DFT results

compound, space group, system, theory, remark, result, experiment
tetragonal Y4NbV3Si4, No. 121, constrained to the Sc4NbV3Si4 lattice, GGA-PBEsol, doubtful: two programs disagree under PBEsol, density of states within about 0.4 eV of the Fermi level 0.820 states/eV per atom, -
Zn2InPN4, Pmn21, -, r2SCAN+D4, -, mean electronic relative permittivity 5.419; long-wavelength refractive index (mean over directions) 2.328, -
rhombohedral TiNb3C3, No. 160, -, MS0, -, volume 12.2 Å³/atom, -
trigonal CaAu2AgZn2, No. 164, -1% isotropic strain within the (0001) plane, HSE, -, lowest optical phonon at the zone centre (negative if imaginary) 57.34 cm⁻¹, -
tetragonal Ba3Ga2O6, No. 139, -, vdW-DF-C09, doubtful: it includes the strain energy of another functional's geometry, formation energy -2.61 eV/atom, -
rhombohedral InSbSe2, No. 166, -, PET-OMat-S (machine-learned potential), -, shear modulus (Hill average) 17.07 GPa; Young's modulus (Hill average) 45.31 GPa; elastic constant C11 65.76 GPa; elastic constant C12 26.89 GPa; elastic constant C13 37.32 GPa; elastic constant C33 58.89 GPa, -
hexagonal Mg4Pd2SnGe, No. 187, -, PET-MAD-S 1.6 (machine-learned potential), -, bulk modulus 74 GPa, -
cubic TiNi2, No. 227, +0.8% uniaxial strain parallel to [001], r²SCAN, -, "density of states within about 0.2 eV of the Fermi level 1.173 states/eV per atom; energy relative to the unstrained cell 0.547 meV/atom; uniaxial stress, positive in tension 1.769 GPa", -
tetragonal SnO2, No. 137, -, BEEF-vdW, -, volume 12.1 Å³/atom, SnO2 (P42/mnm): volume 11.92 Å³/atom (diffraction)
monoclinic Nb2S3O, No. 6, -, HSE06+D3(BJ), -, formation energy -1.50 eV/atom, -
cubic Au4In7Cu, No. 215, -, r²SCAN, without LO-TO splitting, highest zone-center phonon frequency 161 cm-1, -
SnGe8C3, Pmm2, -, HSE, -, volume 18.0 Å³/atom, -